{"formula": "hcp Sc (101̄0) surface", "sg": "P6₃/mmc, #194", "case": "17.2 Å thick", "xc": "r2SCAN+rVV10", "workfunction [eV]": 3.7, "observed": "Sc (P63/mmc): work function 3.5 eV"}
{"formula": "δ′-NbN (112̄0) surface", "sg": "P6₃/mmc, #194", "case": "7.4 Å thick", "xc": "PBEsol", "workfunction [eV]": 4.0, "observed": "NbN (phase not stated): work function 3.92 eV"}
{"formula": "tetragonal Co₂B (1 0 1) surface", "sg": "I4/mcm, #140", "case": "4.8 Å thick", "xc": "optB88-vdW", "workfunction [eV]": 4.8}
{"formula": "L12 Ni₃Fe (1 1 1) surface", "case": "6.0 Å thick", "xc": "PBEsol", "workfunction [eV]": 5.2}
{"formula": "Cu3Au-type TiZn₃ (1 1 1) surface", "case": "4.5 Å thick", "xc": "PBEsol", "workfunction [eV]": 4.5}
{"formula": "orthorhombic HfTiN (0 1 0) surface", "sg": "Cmmm, #65", "case": "7.5 Å thick", "xc": "PBEsol", "workfunction [eV]": 3.6}
{"formula": "VWS₂Se₂", "case": "ultrathin sheet", "xc": "PBE", "remark": "doubtful", "workfunction [eV]": 5.7}
{"formula": "tetragonal GeO₂ (0 0 1) surface", "sg": "I4₁/amd, #141", "case": "6.8 Å thick", "xc": "PBE", "workfunction [eV]": 6.9, "observed": "GeO2 (rutile, P42/mnm): work function 5.5 eV"}
{"formula": "HfTaSi", "sg": "Amm2", "case": "(010) surface, 3.5 Å film", "xc": "PBE", "workfunction [eV]": 3.8}
{"formula": "WMo", "case": "(001) film, about 10 Å thick ({211} on the underlying cubic axes)", "xc": "PBEsol", "workfunction [eV]": 4.3}
{"formula": "rock-salt ZnO", "sg": "Fm-3m", "case": "(110) surface, 10.7 Å film", "xc": "PBEsol", "workfunction [eV]": 5.2, "observed": "ZnO (P63mc): work function 4.6 eV"}
{"formula": "HfTiSi2", "sg": "P21/m", "case": "(010) surface, 5.6 Å film", "xc": "optB88-vdW", "workfunction [eV]": 4.1}
{"formula": "orthorhombic Ag₂PdO₂ (0 1 0) surface", "sg": "Immm, #71", "case": "9.1 Å thick", "xc": "r²SCAN", "workfunction [eV]": 4.9}
{"formula": "monoclinic TaSnSe₄", "sg": "P2/m, #10", "case": "ultrathin sheet, layer count 1", "xc": "rVV10", "workfunction [eV]": 5.4}
{"formula": "CrSi2-type HfSn₂ (0001) surface", "case": "12.6 Å thick", "xc": "PBE", "workfunction [eV]": 4.1}
{"formula": "δ′-Ti2N", "sg": "I41/amd", "case": "(001) surface, 6.6 Å film", "xc": "PBEsol", "workfunction [eV]": 3.6}
{"formula": "trigonal TaNbC (112̄0) surface", "sg": "P3m1, #156", "case": "9.3 Å thick", "xc": "PBEsol", "workfunction [eV]": 3.6}
{"formula": "trigonal Fe₂Ni (101̄0) surface", "sg": "P3̄m1, #164", "case": "10.1 Å thick", "xc": "LDA", "workfunction [eV]": 4.6}
{"formula": "MgAgAs-type ScAuSn (1 1 0) surface", "case": "16.1 Å thick", "xc": "HSE06", "workfunction [eV]": 4.1}
{"formula": "rhombohedral PTaC₂ (112̄0) surface", "sg": "R3m, #160", "case": "15.2 Å thick", "xc": "PBE", "workfunction [eV]": 3.6}
{"formula": "Hf2NbTi2C5", "sg": "Imm2", "case": "(010) surface, 6.7 Å film", "xc": "PBEsol", "workfunction [eV]": 3.9}
{"formula": "tetragonal W₂Mo (0 0 1) surface", "sg": "I4/mmm, #139", "case": "14.2 Å thick", "xc": "WC", "workfunction [eV]": 4.2}
{"formula": "rhombohedral GaN (112̄0) surface", "sg": "R3̄m, #166", "case": "7.9 Å thick", "xc": "PBE+D3(BJ)", "workfunction [eV]": 4.5, "observed": "GaN (P63mc): work function 4.1 eV"}
{"formula": "1T-IrTe₂", "case": "ultrathin sheet, layer count 1", "xc": "PBE+D3(BJ)", "workfunction [eV]": 4.9, "observed": "IrTe2 (P-3m1): work function 5.3 eV (single crystal, (001) face, 298 K, photoemission secondary-electron edge)"}